Computed values

Formula; Space group; System; Method; Calculated band gap Eg [eV]; lab value
fluorite-type MgF2; -; pressurized to 16 GPa; PBE0; 10.31; MgF2 (P42/mnm) at ambient pressure: band gap 12.4 eV (reflectance)
AsF5; I4/m; -; PBE0@PBE; 6.86; -